Computed values

LuAl3N4 (P3m1) was studied in r2SCAN, where its volume equals 11.9 Å³ per atom.
cesium zinc trifluoride (Pm-3m) was studied in r2SCAN, where its density equals 5.653 g/cm³, its mean distance to the nearest neighbour equals 2.283 Å, its lattice constant a equals 4.217 Å and its mean distance from the Zn site to its 6 nearest neighbours equals 2.108 Å.
cesium chloride (Pm-3m) (-1.5% biaxial strain in the (110) plane) was studied in PET-OMAD-S (machine-learned potential) (remark: without LO-TO splitting), where its highest zone-center phonon frequency equals 105 cm⁻¹. In the lab, CsCl (Pm-3m) shows a highest zone-centre phonon of 101 cm⁻¹ (film, far-infrared transmission).
C2 Ga1 Nb1 (P6$_3$mc) was studied in PET-OMAD-S (machine-learned potential), where its shear modulus (Hill average) equals 57.26 GPa, its Young's modulus (Hill average) equals 153.5 GPa, its elastic constant C11 equals 266.0 GPa, its elastic constant C12 equals 143.2 GPa, its elastic constant C13 equals 95.22 GPa and its elastic constant C33 equals 248.2 GPa.
Ag2 Cu1 Sn1 (Pmm2) was studied in PW91, where its volume equals 18.0 Å³ per atom.
Cd1 Pb1 Te2 (P3m1) was studied in PBE, where its hole mass (harmonic mean over directions) equals 0.523 m_e.
Within PBEsol, Al4 Nb3 Ru8 Ti1 (R-3m) is found to have a formation energy of -0.67 eV per atom.
Within PBE, Ge2 Ni3 Pt5 Si6 (Pm) (+1.2% uniaxial strain along [100]) is found to have a density of states within about 0.4 eV of the Fermi level of 0.279 states/eV per atom, an energy relative to the unstrained cell of 0.843 meV/atom and a uniaxial stress, positive in tension of 1.631 GPa.
Mn4 O8 Zn1 (C2/m) (+2.4% biaxial strain in the (001) plane, other dimensions held) was studied in CHGNet 0.3.0 (machine-learned potential), where its energy relative to the unstrained cell equals 9.543 meV/atom and its mean in-plane stress, positive in tension equals 5.205 GPa.
rutile tungsten dioxide (P4$_2$/mnm) (+1.2% biaxial strain in the (001) plane) was studied in PET-OMAD-S (machine-learned potential), where its volume equals 11.2 Å³ per atom. Experiment gives unstrained WO2 (P21/c) a volume of 11.09 Å³/atom (diffraction).
S1 Se3 W2 (P3m1) (+1.5% biaxial strain in the (0001) plane) was studied in GFN1-xTB (tight binding), where its volume equals 18.8 Å³ per atom.
Within PBE, Fe1 Ga1 O3 (Pm-3m) is found to have a formation energy of -0.85 eV per atom.
In3Ga2AlP6 (P3m1) was studied in PET-MAD-S 1.6 (machine-learned potential), where its bulk modulus equals 72 GPa.
Within PBE, O6 Sc2 Ti1 Y1 (R32) is found to have a net magnetic moment of 0.10 μB per atom.
A two-dimensional crystal of Hf2 S1 Se2 Te1 was studied in HSEsol (remark: doubtful: the step to a band edge, which was taken from another method's bands, may not hold here), where its ionization potential equals 5.48 eV.
linnaeite (tricobalt tetrasulfide) (+1.6% uniaxial strain along [001], other dimensions held) was studied in RPBE, where its density of states within about 0.4 eV of the Fermi level equals 0.756 states/eV per atom, its energy relative to the unstrained cell equals 2.161 meV/atom and its uniaxial stress, positive in tension equals 2.848 GPa.